cubic SrTiO3, (111) plane strained biaxially by -2%; rigid-ion Morse (force field) (remark: without LO-TO splitting); highest zone-center phonon: 747 cm-1 [measured: unstrained SrTiO3 (cubic perovskite, Pm-3m): highest zone-centre phonon = 546 cm⁻¹ (earlier experimental reports)]
Li3Co2ZnO6 [C2/m, no. 12]; SevenNet-0 (machine-learned potential) (remark: without LO-TO splitting); highest zone-center phonon: 444 cm-1